Computed values

r2SCAN meta-GGA gives Ge3Si (Pmma) (-1.5% biaxial strain in the (010) plane) a calculated smallest direct gap of 0.563 eV. DFT (PBEsol) gives trigonal Cd₃Se₂Te (P3m1) (remark: doubtful: the gap is so narrow that the bands may be crossed or inverted) a calculated smallest direct gap of 0.062 eV. HSE12 predicts that rhombohedral Ag₂TeBr₆ (R-3) (in the unit cell of Ag₂TeCl₆) has a calculated smallest direct gap of 2.940 eV. r²SCAN+D3(BJ) predicts that PdSe2Br6 (P-1) (at 1 GPa) has a calculated smallest direct gap of 1.377 eV. QSGW gives monoclinic sodium peroxide (C2/m) a calculated smallest direct gap of 7.444 eV. HSE06 hybrid DFT predicts that rhombohedral Mg₇Se₂Te₅ (R3m) (strained +5.4% in shear between [11-20] and [0001]) has a calculated smallest direct gap of 2.651 eV, a strain energy of 3.532 meV/atom and a shear stress of 0.665 GPa. HSE06+D3(BJ) gives 3R-molybdenum disulfide (uniaxially strained by +1% along [0001]) a calculated smallest direct gap of 2.181 eV. HSE06 hybrid DFT gives Zn3PI3 (Pm) (-3.6% uniaxial strain along [100]) a calculated smallest direct gap of 2.975 eV. mBJ gives delafossite LaCuO₂ (uniaxially strained by +2% along [11-20]) a calculated smallest direct gap of 2.816 eV. DD-r²SCANH gives monoclinic CsTl₂InBr₄ (P2/m) a calculated smallest direct gap of 3.753 eV. DFT (PBEsol) gives trigonal NaLiCdO₂ (P3m1) (biaxial ε_∥ = +3%, (11-20) plane) a calculated smallest direct gap of 0.808 eV. HSE06 hybrid DFT predicts that monoclinic Sc₂GaAlN₄ (C2/m) has a calculated smallest direct gap of 2.804 eV. Experimentally, unstrained Ga0.5In0.5As (alloy, F-43m) has a band gap of 0.75 eV. r2SCAN meta-GGA predicts that CuAu-I ordered InGaAs2 (P-4m2) (+3% uniaxial strain along [001], other dimensions held) (remark: doubtful: the gap is so narrow that the bands may be crossed or inverted) has a calculated smallest direct gap of 0.049 eV. DFT-LDA predicts that trigonal sodium hexafluorostannate (P-31m) (in the unit cell of Na₂TiF₆) has a calculated smallest direct gap of 5.346 eV. HSE06 hybrid DFT gives rhombohedral Y₆WO₁₂ (R-3) (uniaxially strained by +2.4% along [0001]) a calculated smallest direct gap of 4.799 eV, a strain energy of 4.876 meV/atom and a longitudinal stress in uniaxial tension (+) or compression (−) of 4.683 GPa. evGW0@PBEsol gives orthorhombic CdZn₃S₂Se₂ (Amm2) a calculated smallest direct gap of 2.241 eV. HSE06 hybrid DFT gives InB4N5 (Imm2) (at 4.5 GPa) a calculated smallest direct gap of 3.562 eV. B3LYP predicts that tetragonal Si₃Ge₂Sn (I-4m2) (uniaxially strained by -2.4% along [001]) has a calculated smallest direct gap of 1.267 eV. DFT (PBEsol) gives rhombohedral aluminum carbide (ε = -4.5% along [1-100], all other strain components zero) a calculated smallest direct gap of 1.777 eV. DD-r²SCANH predicts that orthorhombic MgZn₂S₂Te (Imm2) has a calculated smallest direct gap of 2.731 eV. r2SCAN meta-GGA predicts that trigonal Pb₅HgS₆ (P-3m1) has a calculated smallest direct gap of 0.801 eV. DFT-LDA predicts that AlSiCN (P3m1) has a calculated smallest direct gap of 4.312 eV. Experiment gives CuGaSeTe (I-42d) a band gap of 1.5 eV (film, optical transmittance and reflectance). HSE06 hybrid DFT gives orthorhombic CuGaSeTe (I2₁2₁2₁) (biaxial ε_∥ = +1.6%, (100) plane) a calculated smallest direct gap of 1.105 eV, a strain energy of 2.709 meV/atom and a mean in-plane normal stress in the tension-positive convention of 1.198 GPa. GW (G₀W₀@HSE06) predicts that cubic KCaCoH₆ (F-43m) has a calculated smallest direct gap of 4.503 eV.